orthorhombic Ni2Pd (Immm), (101) face / DFT (r2SCAN) / surface energy: 1.68 J/m2
rhombohedral Ba2Mg(BO3)2 (R-3m) / an estimate of Ce³⁺'s light (r2SCAN+U ΔSCF and a learned potential's force constants) / estimated Stokes shift of Ce³⁺: 0.46 eV / estimated width of each of Ce³⁺'s two emission bands at 300 K: 306 meV
monoclinic Sr3Ga2O6 (P21/c) / hybrid DFT (HSE06) / volume: 17.3 Å³/atom
orthorhombic TaBe (Cmcm) / DFT (PBEsol) / formation energy: -0.16 eV/atom
tetragonal AgIn5Te8 (P-42m) / r2SCAN+rVV10 / calculated band gap: 0.74 eV [expt.: band gap 1.11 eV (optical)]
hexagonal Sc2SnN (P63/mmc) / DFT (r2SCAN) / shear modulus: 81 GPa / Young's modulus: 198 GPa
monoclinic Ag16In15AsSe16S16 (C2) / DFT (r2SCAN) / formation energy: -0.52 eV/atom
monoclinic ordered Ba0.125Sr0.875RhTeO6 (C2) / DFT (r2SCAN) / shear modulus: 45 GPa / Young's modulus: 118 GPa
rhombohedral ordered Zr0.125Ti0.875V2O7 (R-3) / DFT (r2SCAN) / density: 2.85 g/cm³ / energy above competing phases: 0 meV/atom / cohesive energy: 6.17 eV/atom
triclinic Lu2ZrO5 (P-1) / DFT (r2SCAN) / shear modulus: 80 GPa / Young's modulus: 207 GPa
orthorhombic Y3VO6 (Cmc21), element: O / r2SCAN+U / energy of a vacancy of O in a face: 6.03 eV
full-Heusler Pd2MnSn, (110) face / DFT (r2SCAN) / work function: 4.45 eV